| crystal | symmetry | case | theory | remark | result | observed |
|---|---|---|---|---|---|---|
| δ′-niobium mononitride | - | - | DFT-PBEsol | - | density of states within about 0.2 eV of the Fermi level 0.202 states/eV per atom; mean Fermi velocity 4.742 10⁵ m/s; shear modulus (Hill average) 209.9 GPa; Young's modulus (Hill average) 523.1 GPa; elastic constant C11 617.4 GPa; elastic constant C12 230.6 GPa | NbN (hexagonal epsilon, P63/mmc): shear modulus = 201 GPa (ceramic, 300 K, ultrasonic measurements); NbN (hexagonal): Young's modulus = 480 GPa |
| InGaPAs | P3m1 | - | PET-OMAD-S (machine-learned potential) | - | volume 24.1 Å³/atom | - |
| tetragonal ordered AlAs0.5Sb0.5 | P-4m2, No. 115 | - | DFT-PBEsol | - | formation energy -0.25 eV/atom | - |
| rhombohedral Sn2ZnMgO6 | R3, No. 146 | - | DFT-PBEsol | - | formation energy -1.87 eV/atom | - |
| TiY2Ge2 | P4/mbm | - | PET-OMat-S (machine-learned potential) | - | shear modulus (Hill average) 53.58 GPa; Young's modulus (Hill average) 132.8 GPa; elastic constant C11 148.8 GPa; elastic constant C12 46.04 GPa; elastic constant C13 58.86 GPa; elastic constant C33 139.6 GPa | - |
| LaI2 | - | sheet, +1.6% biaxial strain in its plane | DFT-r2SCAN | - | work function 3.82 eV | - |
| O3-RhNaO2 | - | - | GW (G0W0 from PBEsol) | - | theoretical band gap 2.46 eV | band gap = 1.8 eV (298 K, UV-vis diffuse reflectance) |
| tetragonal ordered Mo0.5W0.5O3 | P4/mmm, No. 123 | (001) plane strained biaxially by +1% | PET-OMat-S (machine-learned potential) | without LO-TO splitting | highest zone-center phonon frequency 910 cm-1 | - |
| TiRhCoAl | Pmmm | - | DFT (LDA) | doubtful: it includes the strain energy of another functional's geometry | formation energy -0.75 eV/atom | - |
| hexagonal zirconium monocarbide | P6_3/mmc, No. 194 | input structure in space group P63/mmc | DFT-PBE | - | volume 13.0 Å³/atom | ZrC (Fm-3m): volume = 12.98 Å³/atom (298 K, diffraction) |
| hexagonal Al3Ag2La | P6/mmm, No. 191 | - | DFT-PBEsol | - | density 6.223 g/cm³; mean distance to the nearest neighbour 2.784 Å; lattice constant a 5.563 Å; lattice constant c 4.337 Å; mean distance from the Ag site to its 6 nearest neighbours 2.698 Å | - |
| CuPt-ordered Ga0.5Al0.5As | R3m, No. 160 | +1.5% [0001] uniaxial strain | GFN1-xTB (tight binding) | - | volume 23.0 Å³/atom | - |
| VNbO4 | Cmmm | spins ferromagnetic | PBE+U | - | net magnetic moment 0.31 μB/atom | - |
| tetragonal In2Sc5N7 | I4/mmm, No. 139 | -0.75% [001] uniaxial strain | DFT-PBE | - | energy relative to the unstrained cell 0.583 meV/atom; uniaxial stress, positive in tension -1.968 GPa | - |
| monoclinic Ni6Ir2GeSi7 | Pm, No. 6 | (001) plane strained biaxially by +0.5% | SevenNet-l3i5 (machine-learned potential) | - | energy relative to the unstrained cell 0.402 meV/atom; mean in-plane stress, positive in tension 0.970 GPa | - |
| HfO2 | P42/nmc | at 12 GPa | GW (G0W0 from PBE) | - | theoretical smallest direct gap 6.418 eV | HfO2 (phase not stated) at ambient pressure: smallest direct gap = 5.9 eV |
| orthorhombic Ti3TaSi4 | Pmmm, No. 47 | - | DFT-r2SCAN | - | formation energy -0.45 eV/atom | - |
| monoclinic ordered Ge0.375Si0.625 | Cm, No. 8 | +3% strain along [100], no Poisson relaxation | Tersoff (force field) | - | energy relative to the unstrained cell 10.29 meV/atom; uniaxial stress, positive in tension 5.097 GPa | - |
| B2 CoFe | Pm-3m | -1.2% biaxial strain in the (001) plane | DFT-PBEsol | - | density 8.777 g/cm³; mean distance to the nearest neighbour 2.416 Å; shortest distance from Fe to its first shell of neighbours 2.416 Å; longest distance from Fe to its first shell of neighbours 2.416 Å; strain normal to the (001) plane 1.442 % | unstrained CoFe (wairauite, Pm-3m): density = 8.23 g/cm³ (calculated from X-ray cell) |
| Ca3Mg3Gd2 | R-3m | -1.2% biaxial strain in the (0001) plane | DFT-PBEsol | - | lattice constant a 5.524 Å; lattice constant c 27.57 Å; density 3.471 g/cm³; mean distance to the nearest neighbour 3.234 Å; shortest distance from Ca to its first shell of neighbours 3.348 Å; longest distance from Ca to its first shell of neighbours 3.797 Å | - |
| MgZn5O6 | P3m1 | +2% uniaxial strain along [1-100], other dimensions held | DFT-r2SCAN | - | mean distance to the nearest neighbour 1.986 Å; shortest distance from O to its first shell of neighbours 1.975 Å; longest distance from O to its first shell of neighbours 1.999 Å | - |
| tetragonal NbCu2LaBa2O8 | P4/mmm, No. 123 | - | MACE-MPA-0 (machine-learned potential) | without LO-TO splitting | highest zone-center phonon frequency 604 cm-1 | - |
| Ni2Cu3Al | Pm | +1.2% biaxial strain in the (001) plane | DFT (LDA) | - | density of states within about 0.4 eV of the Fermi level 0.758 states/eV per atom; spin polarisation near the Fermi level -30.75 %; largest spin moment on one atom 0.399 μB | - |
| trigonal MoWTaS6 | P3m1, No. 156 | (0001) plane strained biaxially by +0.75% | vdW-DF-cx | - | density of states within about 0.2 eV of the Fermi level 0.270 states/eV per atom | - |
| orthorhombic NiCoMn2 | Pmmm, No. 47 | (001) plane strained biaxially by +1% | DFT-PBEsol | - | net magnetic moment 0.00 μB/atom | - |
| rhombohedral In2B2AlP5 | R3m, No. 160 | - | DFT-PBEsol | - | density 3.876 g/cm³; mean distance to the nearest neighbour 2.167 Å; lattice constant a 3.701 Å; lattice constant c 46.93 Å; mean distance from the B site to its 4 nearest neighbours 2.147 Å | - |
| hexagonal SnMgSc2O6 | P-6m2, No. 187 | - | MACE-MPA-0+D3(BJ) (machine-learned potential) | - | lowest optical phonon at the zone centre (negative if imaginary) 69.76 cm⁻¹ | - |
| trigonal PbSi3C2Ge2 | P3m1, No. 156 | - | DFT (LDA) | - | density of states within about 0.2 eV of the Fermi level 0.176 states/eV per atom | - |
| In3GaTe2Se2 | P3m1 | -3% uniaxial strain along [1-100] | HSE03 | - | theoretical band gap 0.86 eV | - |
| CaPCl | I4mm | - | DFT-PBEsol | - | volume 27.6 Å³/atom | - |
| orthorhombic AlInMn4B4 | Cmmm, No. 65 | non-spin-polarized | DFT-r2SCAN | doubtful: it includes the strain energy of another functional's geometry | energy relative to the ferromagnetic start 22.19 meV per Mn atom | - |
| orthorhombic PZT 50/50 | Pmm2, No. 25 | - | DFT-r2SCAN | doubtful: the cell's symmetry or starting geometry may have kept it from a lower structure | hole mass (harmonic mean over directions) 0.544 m_e | - |